First-principles data

Cu2SiTe2Se [Cmc21], (100) surface / r²SCAN+rVV10 / IP 4.69 eV
Hf3N4 [Fd-3m] / DFT (r2SCAN) / B0 230 GPa [measured: Hf3N4 (I-43d): bulk modulus = 227 GPa (powder, compression measurements)]